First-principles data

compound, symmetry, case, measured, theory, remark, result
HfZr₃O₈, No. 71, -, -, BLYP, -, reciprocal of the direction-averaged inverse hole effective mass 2.056 mₑ
ReVS₂Se₂, No. 187, -, -, r2SCAN+rVV10, -, magnetic moment 0.23 μB/atom
CrFe₂Ni, No. 99, -, -, PET-OMat-S (machine-learned potential), -, volume 11.2 Å^3/atom
TiSnS₄, No. 74, biaxially strained by -4.5% in the (001) plane, -, PET-OMAD-S (machine-learned potential), -, total energy per atom referenced to zero strain 24.52 meV/atom; average in-plane stress (σ_xx + σ_yy)/2 (tensile > 0) -4.567 GPa
ScGaN₂, No. 156, -, -, PET-OMAD-S (machine-learned potential), -, energy relative to the P-3m1 ordering 1.431 meV/atom
CaF₂, No. 136, biaxially strained by +3.6% in the (001) plane, unstrained CaF2 (Fm-3m): volume 13.58 Å³/atom (diffraction), PET-MAD-S 1.6+D3(BJ) (machine-learned potential), -, volume 16.5 Å^3/atom
cubic GeTe, No. 225, -, "GeTe (R3m): longitudinal speed of sound 3.3 km/s (polycrystal, resonant ultrasound spectroscopy), Debye temperature 166 K (calorimetric, from liquid-helium-range heat capacity); GeTe (rhombohedral, R3m): Poisson's ratio 0.25 (ceramic, 300 K, derived from ultrasonic sound velocities), transverse speed of sound 1.959 km/s (ceramic, 300 K, ultrasonic flaw detector)", PW91, -, ν_VRH 0.179; longitudinal acoustic velocity (polycrystalline average) 4.133 km/s; transverse acoustic velocity v_T in polycrystalline form 2.584 km/s; θ_D from the mean sound velocity 281.5 K
Sr2ZrTiO6, I4/m, +0.5% uniaxial strain along [001], -, r²SCAN, -, static dielectric constant κ 73.7
BaSb2Te4, -, "sheet, on the lattice of PbSb2Te4", -, r²SCAN, -, CBM effective mass 0.14 mₑ
W₆Mo, No. 69, +1.5% axial strain in the [010] direction, -, GGA-PBEsol, -, volume 15.7 Å^3/atom
InGaSb2, P3m1, +1% biaxial strain in the (0001) plane, -, PBE+D3, -, total energy per atom referenced to zero strain 1.892 meV/atom; average in-plane stress (σ_xx + σ_yy)/2 (tensile > 0) 0.943 GPa
LiBeAs, No. 129, biaxially strained by +1.5% in the (110) plane, -, GGA-PBE, -, calculated minimum direct band gap 1.299 eV
In5BN6, Cm, -, -, GFN1-xTB (tight binding), -, lowest zone-centre optic mode frequency (negative when imaginary) -516.9 cm⁻¹
SnSi₂, No. 139, biaxially strained by -2.25% in the (110) plane, -, AM05, -, density of states within about 0.2 eV of the Fermi energy 0.452 states/eV per atom; Fermi velocity averaged over the Fermi surface 12.99 10⁵ m/s
SnCdO2, Cm, on the lattice of SnGeO2, -, DFT-LDA, -, calculated band gap 0.00 eV
Pt2NiCu9, P4/mmm, +1.2% shear strain between [001] and [100], -, GGA-PBEsol, -, total energy per atom referenced to zero strain 0.492 meV/atom
HfSnS₄, -, atomically thin sheet, -, r²SCAN, -, electron affinity χ 6.20 eV
Bi5SbSe2Te7, P3m1, -0.5% biaxial strain in the (0001) plane, -, PET-OMat-S+D3(BJ) (machine-learned potential), -, total energy per atom referenced to zero strain 0.254 meV/atom; average in-plane stress (σ_xx + σ_yy)/2 (tensile > 0) -0.254 GPa
GdRu₂Pb₂, No. 139, -, -, r²SCAN, -, magnetic moment 1.43 μB/atom
TaSi, Pnma, -, -, LAK, -, calculated band gap 0.00 eV
cubic PbZrO₃, No. 221, Pm-3m starting model, -, r²SCAN, doubtful: it includes the strain energy of another functional's geometry, ΔE_f -2.72 eV/atom
Ga₂AlAs₃, No. 156, -, -, PBE0@PBE, -, calculated band gap 2.18 eV
FeCuBC, No. 38, -, -, GGA-PBEsol, not the ground state, crystallographic density D_x 7.339 g/cm³; average nearest-neighbor distance ⟨d_NN⟩ 1.833 Å; a 2.667 Å; unit cell dimension b 3.254 Å; unit-cell parameter c 7.415 Å; average nearest-neighbor distance at the 7-coordinate Fe site 2.184 Å
ZnSe₂O₅, No. 15, -, "ZnSe2O5 (Pbcn): formation enthalpy -888.3 kJ/mol (single crystal, 298.15 K, solution calorimetry)", PBE+D3(BJ), doubtful: it includes the strain energy of another functional's geometry, ΔE_f -0.84 eV/atom